Simulation summary

| Compound | Symmetry | System | experimental value | Functional | Result |
|---|---|---|---|---|---|
| face-centered cubic palladium | - | - | shear modulus 43 GPa (polycrystal, coarse-grained, fully dense), Young's modulus 112 GPa (fcc, 298 K), C11 222.13 GPa (single crystal, 293 K, ultrasonic), C12 176 GPa (fcc, 298 K) | PBE | density of states N(E) averaged over approximately E$_{F}$ ± 0.2 eV 2.231 states/eV per atom; ⟨v$_{F}$⟩ 2.782 10⁵ m/s; Hill-averaged shear modulus G$_{H}$ 43.69 GPa; Young's modulus (Voigt–Reuss–Hill average) 120.7 GPa; single-crystal elastic constant C11 201.7 GPa; single-crystal elastic constant C12 152.2 GPa |
| hcp silver | - | +1% uniaxial strain along [0001] | unstrained Ag (P63/mmc): volume 17.81 Å³/atom (diffraction) | EAM (force field) | V/N 17.3 Å^3/atom |
| BaCuSF (barium copper sulfur fluoride) | P4/nmm | on the lattice of BaCuSeF | - | r2SCAN+D3(BJ) | hole conductivity effective mass (directional harmonic mean) 1.154 m_e |
| Al$_{3}$Cu$_{2}$Ag | Fmm2 | +0.8% biaxial strain in the (001) plane | - | r²SCAN | V/N 14.8 Å^3/atom |